With WC, we obtain for Ti3VO8 (C2/m) a magnetization M of 0.08 μB per atom.

Measurements on SrZrO3 (Pnma) find a volume of 13.79 Å³/atom (diffraction). Calculations on cubic SrZrO3 (Pm-3m) with DFT-PBE yield a volume per atom of 14.6 Å³/atom.

With rev-vdW-DF2, we obtain for Mo1 S4 Ti1 (P-6m2) (+1.5% uniaxial strain along [1-100]) (remark: doubtful: the average over energy may be far from the value at the Fermi level itself, and can even change the other way) a density of states within about 0.2 eV of the Fermi energy of 0.212 states/eV per atom.

Experiment gives InGaZnO4 (R-3m) a band gap of 3.5 eV (single crystal). Calculations on indium gallium zinc oxide (R3m) with mBJ yield a theoretical band gap of 2.77 eV.

Measurements on AgZn (Pm-3m) find a volume of 15.72 Å³/atom (diffraction). Calculations on β′-AgZn (Pm-3m) with vdW-DF yield a volume per atom of 17.2 Å³/atom.

Calculations on ordered In0.5Ga0.5N (P3m1) (-1% uniaxial strain along [11-20]) with DFT-PBEsol yield a mean strain normal to the load axis of 0.271 %.

With HSE06@PBE, we obtain for K1 Na1 Nb1 O6 Sb1 (F-43m) (-1.5% biaxial strain in the (110) plane) a theoretical band gap of 4.36 eV.

Calculations on strontium aluminum niobate (P4/mmm) with MACE-MPA-0 (machine-learned potential) yield a lowest zone-centre optic mode frequency (negative when imaginary) of 24.44 cm-1.

Experimentally, ZrO2 (tetragonal, P42/nmc) has a refractive index of 2.05 (film, visible region, approximate). Experimentally, unstrained ZrO2 (tetragonal, P42/nmc) has an electronic permittivity of 4.9 (orientation average). Calculations on ZrO2 (P42/nmc) (+1% uniaxial strain along [100]) with DFT-PBEsol yield a lowest zone-centre optic mode frequency (negative when imaginary) of 90.80 cm-1, an average ε∞ of 5.597 and a long-wavelength index of refraction (isotropic average) of 2.366.

When ZnTe (P63mc) is measured, the band gap is 2.3 eV (nanostructure, micro-photoluminescence of single nanowires at room temperature). Calculations on hexagonal zinc telluride (P6_3mc) with DFT-HSE06 yield a theoretical min. direct gap of 1.768 eV.

With PET-MAD-S 1.6 (machine-learned potential), we obtain for Ir1 Rh1 (Pmmm) (-1.5% uniaxial strain along [001]) a volume per atom of 13.9 Å³/atom.

With DFT-PBEsol, we obtain for In2Al4NP5 (Cm) (+1.5% uniaxial strain along [100]) a strain energy of 1.665 meV/atom and a uniaxial stress σ (positive in tension) of 1.778 GPa.

Calculations on Cu1 Mg2 O8 V2 (P2_1/c) with PBE+U yield an enthalpy of formation of -2.40 eV/atom.

With DFT (LDA), we obtain for PbSn4S5 (I4/mmm) (-2% uniaxial strain along [110]) a strain energy of 5.322 meV/atom and a uniaxial stress σ (positive in tension) of -3.739 GPa.

Calculations on N4 Nb2 Ta1 Zr1 (P3m1) with DFT (LDA) yield a density of states within about 0.2 eV of the Fermi energy of 0.200 states/eV per atom.

Calculations on Nb1 Si2 Ti1 (Pmmm) with DFT (LDA) (remark: without LO-TO splitting) yield a highest-frequency Γ mode without LO–TO splitting of 407 cm-1.